{"compound": "MgMnF4", "space_group": "C2/c", "system": "(001) surface, 3.6 Å film", "method": "r2SCAN+rVV10", "conduction band minimum below the vacuum level [eV]": 2.65}
{"compound": "TiS2", "space_group": "I41/amd, no. 141", "system": "Ru_Ti defect, substituted fraction x = 1/8", "method": "r²SCAN", "substitutional energy [eV]": 3.77}
{"compound": "Rb2Cu2TiS4", "space_group": "P42/mcm, no. 132", "system": "In_Ti defect, substituted fraction x = 1/4", "method": "HSE06", "remark": "doubtful", "computed widest band gap in the vicinity of the Fermi level [eV]": 2.607, "total spin moment per cell [Bohr magnetons]": 1, "observed": "undoped Rb2Cu2TiS4 (P42/mcm): band gap 2.19 eV (optical absorption)"}
{"compound": "MgSn2", "space_group": "R32, no. 155", "system": "In_Mg defect, substituted fraction x = 1/8", "method": "MACE-MPA-0 (machine-learned potential)", "substitutional energy [eV]": 0.21}
{"compound": "Cs2LuAgCl6", "space_group": "Fm-3m, no. 225", "system": "V_Cl⁰ defect, 40-atom supercell, elemental reference states", "method": "PBEsol+D3", "remark": "doubtful: it includes the strain energy of another functional's geometry", "formation enthalpy [eV]": 4.22}
{"compound": "ordered In0.25Ga0.75As0.625Sb0.375", "space_group": "P3m1, no. 156", "system": "S_As defect (site 3 of 5), substituted fraction x = 1/15", "method": "r²SCAN", "substitutional energy [eV]": 0.39}
{"compound": "MgPd3Au3", "space_group": "P63/m, no. 176", "method": "EAM (force field)", "bulk modulus K [GPa]": 154}
{"compound": "Y2Pt6Si", "space_group": "R-3m, no. 166", "method": "PET-MAD-S 1.6 (machine-learned potential)", "V/N [Å³/atom]": 17.7}
{"compound": "MgY2Te4", "space_group": "C2/m, no. 12", "system": "(010) face, thickness t = 4.3 Å", "method": "HSE06", "E_vac − E_VBM [eV]": 6.40}
{"compound": "W4Mo5", "space_group": "I4/mmm", "method": "r2SCAN+SOC", "computed E_gap [eV]": 0.00}
{"compound": "FeCo8", "space_group": "I4/mmm, no. 139", "system": "(100) face, thickness t = 14.8 Å", "method": "PBEsol", "work function φ [eV]": 4.51}
{"compound": "CaScB4", "space_group": "P6/mmm", "system": "Zr substituting for Sc, 1 in 4", "method": "rMS-RPBEl", "electronic density of states near the Fermi level (within about 0.4 eV) [states/eV per atom]": 0.230}
{"compound": "RbBi2Br7", "space_group": "P-1", "method": "HSE06", "computed minimum direct band gap [eV]": 3.780}
{"compound": "PtPdIn", "space_group": "C2/m, no. 12", "system": "V_Pt⁰ defect (next to 4 In, 6 Pd and 2 Pt), 36-atom supercell, elemental reference states", "method": "r²SCAN", "formation enthalpy [eV]": 0.87}
{"compound": "MnCo2Fe3", "space_group": "P-3m1", "method": "vdW-DF-C09", "net magnetic moment μ [Bohr magnetons per atom]": 2.02}
{"compound": "Ag2HgO4", "space_group": "I41/a, no. 88", "method": "LDA", "computed widest band gap in the vicinity of the Fermi level [eV]": 0.685, "computed gap between the highest occupied and lowest unoccupied levels [eV]": 0.685}
{"compound": "Na3Li2RuO4", "space_group": "C2, no. 5", "method": "PBEsol", "V/N [Å³/atom]": 13.0}
{"compound": "Pb7SSe4Te2", "space_group": "C2/m", "system": "neutral Li interstitial, 42-atom cell, from the pure elements", "method": "PBEsol", "remark": "doubtful", "formation enthalpy [eV]": -0.43}
{"compound": "MnGeCl4", "space_group": "C2/m, no. 12", "system": "2D form, 1 ML", "method": "MS0", "conduction band minimum below the vacuum level [eV]": 3.46}
{"compound": "Ti2Si", "space_group": "P63/mmc", "system": "(11-20) surface, 8.8 Å film", "method": "mBEEF", "work function φ [eV]": 4.35}
{"compound": "Ta3GeN", "space_group": "Cmcm, no. 63", "system": "Ge_N⁰ defect, 30-atom supercell, elemental reference states", "method": "PBEsol", "formation enthalpy [eV]": 5.63}
{"compound": "Co5NiAl6", "space_group": "P2/m", "method": "PBEsol", "electronic density of states near the Fermi level (within about 0.4 eV) [states/eV per atom]": 0.544}
{"compound": "CuGeO3", "system": "2D form", "method": "LDA", "computed gap between the highest occupied and lowest unoccupied levels [eV]": 0.000}
{"compound": "TaNb2O6", "space_group": "P42/mnm", "system": "(001) surface, 17.5 Å film", "method": "HSE06", "remark": "doubtful: it includes the strain energy of another functional's geometry", "surface energy [J m⁻²]": 1.19}
{"compound": "ZrInTe", "space_group": "P4/nmm, no. 129", "system": "Se_Te defect, substituted fraction x = 1/8", "method": "LDA", "electronic density of states near the Fermi level (within about 0.4 eV) [states/eV per atom]": 0.573}
{"compound": "ordered Sr0.2Ca0.8S", "space_group": "C2/m, no. 12", "system": "(100) face, thickness t = 11.6 Å", "method": "r2SCAN+D3(BJ)", "computed minimum direct band gap [eV]": 1.906}
{"compound": "TiRhZn", "space_group": "P-3m1, no. 164", "system": "Hf_Ti defect, substituted fraction x = 1/12", "method": "HSE06", "substitutional energy [eV]": 0.06}
{"compound": "Sr2Pt4NiSi3", "space_group": "P-4m2, no. 115", "system": "Pt_Si⁰ defect (4-fold site), 30-atom supercell, elemental reference states", "method": "PET-OMat-S (machine-learned potential)", "formation enthalpy [eV]": 0.44}
{"compound": "1T-HfTe2", "space_group": "P-3m1", "system": "Na substituting for Hf, 1 in 9", "method": "r2SCAN+D3(BJ)", "substitutional energy [eV]": 2.62}
{"compound": "Ra2Si", "space_group": "Fm-3m, no. 225", "system": "(111) face, thickness t = 9.3 Å", "method": "PBEsol", "electronic density of states near the Fermi level (within about 0.2 eV) [states/eV per atom]": 0.699}
{"compound": "Bi4Ta2O11", "space_group": "P-1, no. 2", "system": "Ru_Ta defect (site 2 of 2), substituted fraction x = 1/4", "method": "HISS", "computed widest band gap in the vicinity of the Fermi level [eV]": 2.780, "computed gap between the highest occupied and lowest unoccupied levels [eV]": 2.780, "total spin moment per cell [Bohr magnetons]": 3, "maximum local spin moment [Bohr magnetons]": 1.850}
{"compound": "Mo2PtC", "space_group": "P-3m1, no. 164", "system": "(10-10) face, thickness t = 5.0 Å", "method": "HSE12s", "remark": "doubtful: it includes the strain energy of another functional's geometry", "surface energy [J m⁻²]": 2.34}